cobalt orthoborate (Co3(BO3)2) (C2); r2SCAN+U; formation energy -1.87 eV/atom
Ru2MnSb (Fm-3m); DFT-r2SCAN; formation energy -0.24 eV/atom
clinopyroxene CaMnSi2O6; DFT-PBE; formation energy -2.59 eV/atom [expt.: formation enthalpy = -2947.2 kJ/mol (clinopyroxene, 298 K)]
Li3ZnInGe2 (R3m); r2SCAN+rVV10; formation energy -0.28 eV/atom
Cs2Co2O5 (P21); r2SCAN+U; formation energy -1.22 eV/atom
Cr2SiB2 (P63/mmc); DFT-r2SCAN; formation energy -0.28 eV/atom
SiPNCl6 (C2/m); r2SCAN+D4; formation energy -1.05 eV/atom
SnP2S6 (R3); r2SCAN+rVV10; formation energy -0.37 eV/atom
Ba2IrSi5 (Amm2); DFT-PBE; formation energy -0.46 eV/atom
iron(II) chromite (FeCr2O4) (I41/amd); r2SCAN+U; formation energy -2.17 eV/atom [expt.: FeCr2O4 (chromite, Fd-3m): formation enthalpy = -1444.7 kJ/mol (298 K)]
FeGa2 (Fddd); DFT-PBE; formation energy -0.10 eV/atom
BaIn2 (P6/mmm); DFT-r2SCAN; formation energy -0.60 eV/atom
Sm2Sb3Te (P4mm); DFT-r2SCAN; formation energy -1.06 eV/atom
cesium hexafluoromanganate(IV) (Cs2MnF6) (Fm-3m); DFT-PBE; formation energy -2.73 eV/atom
Mn2BeAs2 (P42/nmc); r2SCAN+rVV10; formation energy -0.28 eV/atom
V4O4(OH) (P1); r2SCAN+U; formation energy -2.07 eV/atom
CsBaF3 (Pnma); DFT-r2SCAN; formation energy -3.60 eV/atom
ScCuSi (P-6m2); DFT-r2SCAN; formation energy -0.66 eV/atom
silver(I) selenide (Ag2Se) (P4/nmm); r2SCAN+D4; formation energy -0.09 eV/atom [expt.: Ag2Se (P212121): formation enthalpy = -43 kJ/mol (298 K, thermochemical tables)]
LiCo2S4 (Fd-3m); DFT-r2SCAN; formation energy -0.64 eV/atom
Ni5Ga4 (P-31m); DFT-r2SCAN; formation energy -0.34 eV/atom
Sm5CuBi3 (P63/mcm); DFT-PBEsol; formation energy -0.75 eV/atom
NaNi(SO4)F (C2/c); r2SCAN+U; formation energy -1.92 eV/atom
Co(OH)2 (P212121); DFT-r2SCAN; formation energy -1.05 eV/atom [expt.: Co(OH)2 (P-3m1): formation enthalpy = -541.3 kJ/mol (powder, 298 K, solution and precipitation calorimetry)]